Computed values

Compound & Symmetry & System & Theory & Remark & V/N [Å^3/atom] & expt. \\
\hline
Be2Hg2SeS3 & Pm & - & r2SCAN & - & 20.2 & - \\
cubic cesium hafnium bromide & - & - & LDA & - & 31.4 & - \\
tetragonal VPd3Cu2 & P4/mmm, no. 123 & - & PBEsol & - & 13.2 & - \\
Nb3Co2Mg3 & P-62m & - & PBEsol & - & 16.2 & - \\
Rb3KI4 & Cmmm & -1% biaxial strain in the (001) plane & SCAN+rVV10 & - & 46.8 & - \\
monoclinic CrCuTe4 & P2/m, no. 10 & +1.5% biaxial strain in the (100) plane & r2SCAN & - & 27.6 & - \\
tetragonal In2SnS & I-42d, no. 122 & +0.75% biaxial strain in the (001) plane & PBEsol & - & 30.7 & - \\
orthorhombic magnesium sulfate & Pmn21, no. 31 & - & LDA & - & 10.3 & MgSO4 (Pnma): volume = 11.39 Å³/atom (300 K, diffraction) \\
monoclinic VCrSe4 & P2/m, no. 10 & - & r2SCAN+rVV10 & - & 20.5 & - \\
tetragonal Ga4NP3 & P-4m2, no. 115 & - & r2SCAN & - & 17.7 & - \\
cubic W3Mn & Fm-3m, no. 225 & - & HSE06 & - & 15.4 & - \\
CoP2O6 & P-31m & - & r2SCAN+rVV10 & not the ground state & 8.6 & CoP2O6 (C2/c): volume = 11.84 Å³/atom (diffraction) \\
trigonal Pd2Ga3 & P-3m1, no. 164 & - & PBEsol & - & 16.1 & - \\
orthorhombic ZrMoSi4C6 & Pmm2, no. 25 & - & MACE-MPA-0 (machine-learned potential) & - & 11.7 & - \\
tetragonal Mg4NiGa & I422, no. 97 & - & r2SCAN & - & 18.1 & - \\
α-PbO2-type GeO2 & Pbcn & -0.75% biaxial strain in the (001) plane & rigid-ion Morse (force field) & - & 9.3 & unstrained GeO2 (P42/mnm): volume = 9.22 Å³/atom (diffraction) \\